Simulation summary

We ran PET-OMat-S (machine-learned potential) on NiAuIn4 [P4/mmm] (remark: without LO-TO splitting) and found that its highest zone-center phonon is 169 cm⁻¹.

We ran PET-OMat-S+D3(BJ) (machine-learned potential) on Si3GeTe4I4 [P1] (-2.25% biaxial strain parallel to (010), zero out-of-plane strain) (remark: without LO-TO splitting) and found that its highest zone-center phonon is 472 cm⁻¹.

We ran MACE-MPA-0 (machine-learned potential) on Ta2Ti3Mn [R-3m] (remark: without LO-TO splitting) and found that its highest zone-center phonon is 276 cm⁻¹.

When HgIn2Te2Se2 [P2] is calculated with mBEEF, the volume is 33.6 Å³ per atom.

When rock-salt tin monotelluride (uniaxially strained by +3% along [110]) is calculated with BEEF-vdW, the volume is 34.5 Å³ per atom. Measurements on unstrained SnTe (Fm-3m) find a volume of 31.11 Å³/atom (diffraction).

When Ga5Al3Sb7As [Pm] is calculated with HSE06, the density is 4.975 g/cm³, the mean distance to the nearest neighbour is 2.614 Å, the lattice constant a is 10.55 Å, the lattice constant b is 4.311 Å, the lattice constant c is 10.56 Å and the β of the conventional cell is 109.4 °.

We ran CHGNet 0.3.0 (machine-learned potential) on BaCoCu2O4 [P4/mmm] (remark: without LO-TO splitting) and found that its highest zone-center phonon is 545 cm⁻¹.

When AlB2-type tantalum diboride (uniaxially strained by -1% along [11-20]) is calculated with rMS-RPBEl, the volume is 9.1 Å³ per atom. In the lab, unstrained TaB2 (P6/mmm) shows a volume of 8.93 Å³/atom (diffraction).

We ran HSE06 on ε-bismuth trioxide and found that its theoretical smallest direct gap is 3.196 eV. Experimentally, Bi2O3 (β, tetragonal, P-421c) has a band gap of 2.58 eV.

We ran PBEsol on KInC2O6 [R-3] (+1.6% biaxial strain parallel to (0001), zero out-of-plane strain) and found that its lowest optical phonon at the zone centre (negative if imaginary) is 102.3 cm⁻¹, its mean electronic relative permittivity is 2.777, its long-wavelength refractive index (mean over directions) is 1.667 and its birefringence (extraordinary less ordinary index) is -0.268.

We ran r2SCAN on RbKNa2Se2 [P4mm] (remark: doubtful) and found that its hole mass (harmonic mean over directions) is 1.328 m_e.

We ran vdW-DF3-opt2 on LiNaNb2O6 [Pmm2] and found that its theoretical smallest direct gap is 1.939 eV.

When KBiO2 [C2/c] is calculated with r2SCAN, the static dielectric constant is 12.4.

When Pb3S2Se [Immm] is calculated with PBEsol, the elastic Debye temperature is 220.8 K.

We ran vdW-DF-cx on CaMgVI6 [P312] ((0001) biaxial strain, ε = +1%) and found that its theoretical band gap is 1.29 eV.

We ran r2SCAN on Cu2InGaS4 [I-4] (lattice parameters set to Cu2InGaSe4 values) and found that its theoretical smallest direct gap is 0.228 eV.

When LiHfNO [Pmmn] is calculated with PBEsol+U, the electron effective mass is 0.56 electron masses.

We ran RPA@r²SCAN on TiNbC2 [R-3m] and found that its formation energy is -0.81 eV per atom.

When cadmium carbodiimide (CdCN2) [I-42d] (lattice parameters set to ZnCN2 values) is calculated with r2SCAN (remark: doubtful: a control may not isolate what it is meant to, or may not be quite as described), the theoretical band gap is 2.80 eV.

We ran HISS on EuCa2Zn2 [Cmmm] and found that its density of states within about 0.2 eV of the Fermi level is 0.635 states/eV per atom, its spin polarisation near the Fermi level is 7.18 % and its largest spin moment on one atom is 7.099 μB.

We ran r2SCAN on Ti6RhTe2 [P-62m] and found that its density of states within about 0.2 eV of the Fermi level is 0.783 states/eV per atom.

When FeSi-type manganese silicide is calculated with r2SCAN, the magnetic moment is 1.01 μB per atom. Experiment gives it a saturation moment per atom of 0.2 μB (B20, spontaneous moment per Mn; helimagnetic in zero field).

We ran vdW-DF3-opt2 on B4PAsSb2 [Amm2] and found that its volume is 15.3 Å³ per atom.

When Ba2CoZnO2Se2 [P3m1] (lattice parameters set to Sr2CoZnO2Se2 values) is calculated with optB88-vdW+U, the largest spin moment on one atom is 2.514 μB.

When Hg4ZnSe4Te [Imm2] is calculated with r2SCAN, the lattice constant a is 4.341 Å, the lattice constant b is 4.366 Å, the lattice constant c is 30.89 Å, the density is 7.438 g/cm³ and the mean distance to the nearest neighbour is 2.640 Å.

When MnHfF6 [R-3] is calculated with PBEsol, the formation energy is -3.21 eV per atom.

When Ga3AlP3Sb [R3m] is calculated with PET-OMat-S (machine-learned potential), the bulk modulus is 63 GPa.

When Al4PtNi [P2/m] is calculated with HSE06, the volume is 14.1 Å³ per atom.

We ran PBEsol on Rb2LiInBr2Cl4 [P-1] and found that its shear modulus (Hill average) is 6.12 GPa, its Young's modulus (Hill average) is 15.68 GPa, its Poisson's ratio (Hill average) is 0.281, its longitudinal speed of sound in a polycrystal is 2.404 km/s and its transverse speed of sound in a polycrystal is 1.327 km/s.

We ran r²SCAN+D4 on BaGa2O4 [P21] and found that its hole mass (harmonic mean over directions) is 1.536 m_e.

When BaZnAl3 [I4mm] is calculated with PBEsol (remark: without LO-TO splitting), the highest zone-center phonon is 300 cm⁻¹.

We ran r²SCAN+D4 on ordered Cd0.25Zn0.75S [P-4m2] and found that its volume is 20.7 Å³ per atom.